Computed values

tetragonal RhNiAl2 (#123)
functional: DFT-PBEsol
volume: 12.5 Å³/atom

hcp rhenium (#194), (11-20) plane strained biaxially by +3%
functional: DFT-r2SCAN
volume: 15.3 Å³/atom
lab value: unstrained Re (P63/mmc): volume = 14.71 Å³/atom (diffraction)

monoclinic HfTiIr2Si4 (#6), pressurized to 3 GPa
functional: DFT-PBEsol
volume: 14.3 Å³/atom

indium antimonide
functional: DFT-r2SCAN
volume: 35.2 Å³/atom
lab value: volume = 33.98 Å³/atom (diffraction)

rhombohedral zinc silicon nitride (#160)
functional: PBEsol+D3(BJ)
volume: 10.3 Å³/atom

monoclinic HfTaNb2N4 (#12), +1% [100] uniaxial strain
functional: PET-OMat-S (machine-learned potential)
volume: 11.2 Å³/atom

Ca4HfN4 (P-1), +2% biaxial strain in the (100) plane
functional: DFT-r2SCAN
volume: 17.3 Å³/atom

tetragonal cadmium oxide (#129)
functional: rev-vdW-DF2
volume: 14.0 Å³/atom
lab value: CdO (Fm-3m): volume = 12.94 Å³/atom (diffraction)

SrGa2As2 (P21/c), -2% biaxial strain in the (001) plane
functional: MACE-MPA-0 (machine-learned potential)
volume: 24.4 Å³/atom

SrNbO3 (Pm-3m), at 20 GPa
functional: PET-MAD-S 1.6 (machine-learned potential)
volume: 12.0 Å³/atom
lab value: SrNbO3 (Pnma) at ambient pressure: volume = 13.07 Å³/atom (diffraction)

monoclinic Pb6S5Se (#12)
functional: PET-OMat-S (machine-learned potential)
volume: 27.6 Å³/atom

GeBiSb3Te7 (P3m1)
functional: rVV10
volume: 33.5 Å³/atom

cubic Mg23Eu6C (#225)
functional: PBE+U
volume: 26.5 Å³/atom

monoclinic HfW2ZrO8 (#10)
functional: AM05
volume: 11.9 Å³/atom

tetragonal SrMnCoAs2 (#119), (001) plane strained biaxially by +1.6%
functional: DFT-PBEsol
volume: 17.7 Å³/atom

Ga6PAs2Sb3 (Pm)
functional: r2SCAN+rVV10
volume: 25.0 Å³/atom

Nb2AsP (Pc), -0.5% uniaxial strain along [100]
functional: DFT-PBEsol
volume: 16.3 Å³/atom

spinel CdCr2S4 (Fd-3m), +0.5% biaxial strain in the (001) plane
functional: DFT-r2SCAN
volume: 19.5 Å³/atom
lab value: unstrained CdCr2S4 (Fd-3m): volume = 19.05 Å³/atom (diffraction)

CoCuAl3 (I4mm), -1% biaxial strain in the (001) plane
functional: DFT-PBE
volume: 13.2 Å³/atom

trigonal Sn3Pb3Si2 (#156)
functional: DFT-PBE
volume: 34.4 Å³/atom

tetragonal Pb2HfZrO6 (#107)
functional: PET-OMat-S (machine-learned potential)
volume: 14.7 Å³/atom

cubic palladium diantimonide (#205)
functional: DFT-PBE
volume: 23.6 Å³/atom
lab value: volume = 22.51 Å³/atom (diffraction)

hexagonal Cd3B2Ge3C2 (#187)
functional: DFT-PBEsol
volume: 15.3 Å³/atom

tetragonal Hf3SiO8 (#121)
functional: DFT-PBEsol
volume: 10.4 Å³/atom